With LDA, we obtain for cubic ordered Hf<sub>0.25</sub>Zr<sub>0.75</sub>Se<sub>2</sub> (P-43m) a volume per atom of 22.7 A^3/atom.
With r²SCAN, we obtain for trigonal Cu<sub>2</sub>CdSnO<sub>4</sub> (P-3m1) a volume per atom of 14.4 A^3/atom.
Calculations on beta-iron monoboride (Pnma) (under biaxial strain of +1.2% in the (001) plane) with PBE yield a volume per atom of 8.1 A^3/atom. Measurements on unstrained FeB (Pnma) find a volume of 8.23 Å³/atom (300 K, diffraction).
Calculations on 2H-silicon carbide (under biaxial strain of +2% in the (0001) plane) with PBE yield a volume per atom of 10.9 A^3/atom. Experimentally, unstrained SiC (P63mc) has a volume of 10.34 Å³/atom (diffraction).